{"compound": "wurtzite BeTe", "system": "(0001) in-plane biaxial strain of -1.5%", "method": "GW (G0W0@PBEsol)", "calculated minimum vertical band gap [eV]": 3.950, "experiment": "unstrained BeTe (F-43m): smallest direct gap 4.1 eV (298 K)"}
{"compound": "zinc-blende GaAs", "system": "(110) in-plane biaxial strain of -1%", "method": "GLLB-SC", "calculated minimum vertical band gap [eV]": 1.075, "experiment": "unstrained GaAs (sphalerite, F-43m): band gap 1.42 eV (298 K)"}
{"compound": "w-BN", "space_group": "P63mc", "system": "+1.5% uniaxial strain along [0001]", "method": "GW (G0W0@PBE)", "calculated minimum vertical band gap [eV]": 10.05, "experiment": "BN (hexagonal (h-BN), P63/mmc): smallest direct gap 6.4 eV (film, 300 K, photocurrent spectroscopy)"}
{"compound": "ordered CdS0.125Se0.125Te0.75", "space_group": "Pmm2", "system": "(100) in-plane biaxial strain of +0.5%", "method": "HSE06@PBE", "calculated minimum vertical band gap [eV]": 1.097}
{"compound": "InAlN2", "space_group": "P3m1", "method": "PBE0", "calculated minimum vertical band gap [eV]": 2.319, "experiment": "Al0.5In0.5N (alloy, wurtzite, P63mc): optical gap 2.56 eV (film, sputtered on sapphire, degenerate n-type 10^20-10^21 cm-3, Burstein-Moss shifted)"}
{"compound": "PbCdS2", "space_group": "Cm", "system": "-0.75% uniaxial deformation along [001]", "method": "HSE06@PBE", "calculated minimum vertical band gap [eV]": 1.932}
{"compound": "rock-salt CsBr", "space_group": "Fm-3m", "system": "-4.5% biaxial strain in the (001) plane", "method": "DFT-HSE06", "calculated minimum vertical band gap [eV]": 5.547, "experiment": "unstrained CsBr (Pm-3m): band gap 7.3 eV"}
{"compound": "CaSnO2", "system": "two-dimensional crystal, +1.6% in-plane biaxial strain", "method": "PW91", "calculated minimum vertical band gap [eV]": 1.929}
{"compound": "Mg2GeO4", "space_group": "P-3m1", "system": "+1% biaxial strain in the (0001) plane", "method": "DFT-PBE", "calculated minimum vertical band gap [eV]": 3.303, "experiment": "Mg2GeO4 (spinel, Fd-3m): optical gap 5.1 eV (film, spectroscopic ellipsometry)"}
{"compound": "2H-WSe2", "system": "(0001) in-plane biaxial strain of +0.5%", "method": "GW (G0W0@LDA)", "remark": "doubtful", "calculated minimum vertical band gap [eV]": 2.008, "experiment": "unstrained WSe2 (2H, P63/mmc): smallest direct gap 1.73 eV"}
{"compound": "CuGaAsBr", "space_group": "I2_12_12_1", "system": "-1.5% uniaxial deformation along [100]", "method": "PW91", "remark": "doubtful: the gap is so narrow that the bands may be crossed or inverted", "calculated minimum vertical band gap [eV]": 0.261}
{"compound": "YAl3Ga2N6", "space_group": "P3m1", "method": "GW (G0W0@PBEsol)", "calculated minimum vertical band gap [eV]": 2.097}
{"compound": "ordered SnS0.5Se0.5", "space_group": "Amm2", "method": "DFT (LDA)", "remark": "doubtful: the gap is so narrow that the bands may be crossed or inverted", "calculated minimum vertical band gap [eV]": 0.672}
{"compound": "KSr2AsBr2", "space_group": "P-6m2", "system": "in the KSr2AsI2 lattice", "method": "DFT-HSE06", "calculated minimum vertical band gap [eV]": 0.910}
{"compound": "Ga4TeSe3", "space_group": "P3m1", "system": "+0.5% biaxial strain in the (0001) plane", "method": "HSE06@PBE", "calculated minimum vertical band gap [eV]": 0.966}
{"compound": "monoclinic InSe", "method": "GW (G0W0@LDA)", "calculated minimum vertical band gap [eV]": 1.783, "experiment": "InSe (layered): smallest direct gap 1.42 eV (optical)"}
{"compound": "NaH4BO4", "space_group": "P2_1/c", "system": "0.5 GPa", "method": "PBE+D3", "calculated minimum vertical band gap [eV]": 5.195}
{"compound": "BaSn3O4", "space_group": "Cm", "method": "HSE03", "calculated minimum vertical band gap [eV]": 1.233}
{"compound": "BaCaZr2O6", "space_group": "Cmmm", "method": "DFT-PBE", "calculated minimum vertical band gap [eV]": 3.350}
{"compound": "ScYN2", "space_group": "P4/mmm", "method": "r2SCAN0", "calculated minimum vertical band gap [eV]": 1.940}
{"compound": "InGa2P3", "space_group": "P3m1", "system": "(0001) biaxial strain, ε_∥ = +1.5%, ε_⊥ = 0", "method": "GW (G0W0@LDA)", "calculated minimum vertical band gap [eV]": 1.476}
{"compound": "ordered TiPtSi0.5Ge0.5", "space_group": "P-4m2", "system": "-3.6% uniaxial deformation along [100]", "method": "GW (G0W0@PBEsol)", "calculated minimum vertical band gap [eV]": 1.050}
{"compound": "YIn2AlN4", "space_group": "I4/mmm", "system": "8 GPa", "method": "DFT (LDA)", "calculated minimum vertical band gap [eV]": 0.753}
{"compound": "Pb2ZrTiO6", "space_group": "P4mm", "method": "RPBE", "calculated minimum vertical band gap [eV]": 2.125}
{"compound": "chalcopyrite ZnSiAs2", "space_group": "I-42d", "system": "(100) in-plane biaxial strain of -3%", "method": "DFT-PBEsol", "calculated minimum vertical band gap [eV]": 0.743, "experiment": "unstrained ZnSiAs2 (chalcopyrite, I-42d): smallest direct gap 2.13 eV (298 K)"}
{"compound": "spinel Y2CdS4", "space_group": "Fd-3m", "system": "-1.5% biaxial strain in the (001) plane", "method": "DFT (LDA)", "calculated minimum vertical band gap [eV]": 0.796}
{"compound": "Ga2AlP3", "space_group": "P3m1", "system": "-2.4% uniaxial deformation along [1-100]", "method": "HSE06@PBE", "calculated minimum vertical band gap [eV]": 2.791}
{"compound": "cubic BaSnO3", "system": "-1% uniaxial deformation along [001]", "method": "HSE06@PBE", "calculated minimum vertical band gap [eV]": 3.007, "experiment": "unstrained BaSnO3 (cubic perovskite, Pm-3m): smallest direct gap 3.5 eV (approximate)"}
{"compound": "AlSc2N3", "space_group": "P-3m1", "method": "DFT-r2SCAN", "calculated minimum vertical band gap [eV]": 2.280}
{"compound": "BaCl2", "space_group": "Pnma", "method": "rSCAN", "calculated minimum vertical band gap [eV]": 5.504}
{"compound": "TiSi4C5", "space_group": "I-4m2", "method": "DFT-PBE", "calculated minimum vertical band gap [eV]": 1.042}
{"compound": "Mg2ZnO3", "space_group": "P-3m1", "method": "DFT-PBEsol", "calculated minimum vertical band gap [eV]": 3.128}